DFT results

GaH<sub>6</sub>Y (space group R-3m) | HSE06 (remark: doubtful: it includes the strain energy of another functional's geometry) | enthalpy of formation 0.0 eV atom⁻¹
O<sub>2</sub>Sn (space group Pnma) | HSE06 | enthalpy of formation -1.5 eV atom⁻¹; vs experiment: O2Sn (rutile, P42/mnm): formation enthalpy = -138.8 kcal/mol, or -2.006 eV/atom
Ba<sub>2</sub>N<sub>4</sub>TiZr (space group P4mm) | SevenNet-l3i5 (machine-learned potential) | enthalpy of formation -1.3 eV atom⁻¹
Hf<sub>4</sub>MoPd (space group P4/mmm) | MACE-MPA-0 (machine-learned potential) | enthalpy of formation -0.2 eV atom⁻¹
O<sub>6</sub>Ra<sub>2</sub>SbY (space group Fm-3m) | HSE06 (remark: doubtful: it includes the strain energy of another functional's geometry) | enthalpy of formation -2.7 eV atom⁻¹
AgHg<sub>2</sub>InSe<sub>3</sub>Te (space group Cm) | PET-MAD-S 1.6 (machine-learned potential) | enthalpy of formation -0.4 eV atom⁻¹
ordered W<sub>0.5</sub>Mo<sub>2.5</sub>Al (space group P-4m2) | SevenNet-0 (machine-learned potential) | enthalpy of formation -0.3 eV atom⁻¹
HfO<sub>4</sub>Si (space group P4/nbm) | SevenNet-0+D3(BJ) (machine-learned potential) | enthalpy of formation -3.2 eV atom⁻¹; vs experiment: HfO4Si (I41/amd): formation enthalpy = -2050 kJ/mol (powder, 298 K, drop solution calorimetry)
W2GeSi (space group Fm-3m) | PBEsol | enthalpy of formation 0.2 eV atom⁻¹
Ag<sub>3</sub>FrS<sub>2</sub> (space group P-3m1) | PET-MAD-S 1.6 (machine-learned potential) (remark: doubtful: it relaxed to a cell whose proportions differ from the given one's by over 8%) | enthalpy of formation -0.5 eV atom⁻¹
CsHg<sub>2</sub>Li<sub>2</sub>RbS<sub>4</sub> (space group Cmm2) | PBEsol | enthalpy of formation -0.9 eV atom⁻¹
CaLaAlGaSi2 (space group C2/m) | HSE06 | enthalpy of formation -0.6 eV atom⁻¹